Computed values

4H-silicon carbide by GGA-PBEsol -> a-axis lattice constant 3.085 Å, c-axis lattice parameter 10.10 Å, ρ 3.199 g/cc, mean nearest-neighbour (NN) spacing 1.889 Å; vs measured: a = 3.08 Å (4H, may contain about 1 at% Al, X-ray diffraction), density 3.211 g/cm³ (4H)
WMoS2Te2 in P3m1 by rVV10 -> a-axis lattice constant 3.405 Å, c-axis lattice parameter 13.24 Å, ρ 7.482 g/cc, mean nearest-neighbour (NN) spacing 2.564 Å
MnZnO2 in P1 by GGA-PBE -> a-axis lattice constant 3.253 Å, b 5.801 Å, c-axis lattice parameter 6.223 Å, ρ 4.992 g/cc, mean nearest-neighbour (NN) spacing 2.004 Å
K2HgO2 in I4/mmm, -0.5% uniaxial strain along [110] by GGA-PBEsol -> a-axis lattice constant 3.883 Å, c-axis lattice parameter 13.96 Å, ρ 4.903 g/cc, mean nearest-neighbour (NN) spacing 2.241 Å, shortest O–neighbor distance in the first coordination shell 1.981 Å, longest O–neighbour distance in the first coordination sphere 1.981 Å; vs measured: unstrained K2HgO2 (I4/mmm): a = 3.928, c = 13.88 Å (diffraction)
ordered In0.5Ga0.5S in P-6m2, uniaxially strained by -2.4% along [0001] by PBE+D3(BJ) -> a-axis lattice constant 3.740 Å, c-axis lattice parameter 15.34 Å, ρ 4.445 g/cc, mean nearest-neighbour (NN) spacing 2.440 Å, shortest Ga–neighbor distance in the first coordination shell 2.382 Å, longest Ga–neighbour distance in the first coordination sphere 2.441 Å
GePb7C7Sn in P3m1 by GGA-PBEsol (remark: doubtful) -> a-axis lattice constant 3.706 Å, c-axis lattice parameter 26.23 Å
GaAl6 in C2/m by GGA-PBEsol -> a-axis lattice constant 9.419 Å, b 2.857 Å, c-axis lattice parameter 8.530 Å, ρ 3.367 g/cc, mean nearest-neighbour (NN) spacing 2.834 Å, lattice angle β of the conventional cell 95.49 degrees
rutile niobium dioxide by GGA-PBEsol -> a-axis lattice constant 4.923 Å, c-axis lattice parameter 2.887 Å, ρ 5.929 g/cc, mean nearest-neighbour (NN) spacing 2.013 Å; vs measured: a = 4.82, c = 2.98 Å (C4 (rutile type)), density 5.9 g/cm³ (rutile type)
Ni5AuSn2 in Amm2, uniaxially strained by -1.5% along [010] by GGA-PBEsol -> a-axis lattice constant 4.327 Å, b 5.399 Å, c-axis lattice parameter 9.164 Å, ρ 11.29 g/cc, mean nearest-neighbour (NN) spacing 2.572 Å, shortest Ni–neighbor distance in the first coordination shell 2.560 Å
MnFe3P2 in Pm by GGA-PBE -> a-axis lattice constant 5.878 Å, b 3.390 Å, c-axis lattice parameter 10.20 Å, lattice angle β of the conventional cell 90.10 degrees
hexagonal zinc indium sulfide in P63mc by PBE+D3(BJ) -> a-axis lattice constant 3.883 Å, c-axis lattice parameter 24.35 Å, ρ 4.420 g/cc, mean nearest-neighbour (NN) spacing 2.445 Å, shortest S–neighbor distance in the first coordination shell 2.306 Å, longest S–neighbour distance in the first coordination sphere 2.712 Å; vs measured: a = 3.85, c = 24.68 Å (polytype IIb, 300 K); ZnIn2S4 (layered hexagonal): density 4.38 g/cm³
TiW in Cmmm, +1.5% uniaxial strain along [010] by GGA-PBEsol -> a-axis lattice constant 3.125 Å, b 4.572 Å, c-axis lattice parameter 4.396 Å, ρ 12.25 g/cc, mean nearest-neighbour (NN) spacing 2.697 Å, shortest Ti–neighbor distance in the first coordination shell 2.697 Å